Calculated properties

## SiSn in F-43m
MS2 results
calculated minimum direct band gap: 1.292 eV

## B20 RuSi, uniaxial strain ε = +1.5% along [001]
MS2 results
calculated minimum direct band gap: 0.432 eV
experimental value: unstrained RuSi (P213): band gap = 0.26 eV (electrical transport)

## Al3GaO6 in R3, [1-100]–[11-20] shear strain: +2.25%
GGA-PBE results
calculated minimum direct band gap: 4.579 eV
experimental value: Al3GaO6 (alloy, R-3c): band gap = 7.88 eV (film, XPS energy-loss onset)

## GeO4Si in Cmmm, [001]–[100] shear strain: +1.12%
HSE06 hybrid DFT results
calculated minimum direct band gap: 5.122 eV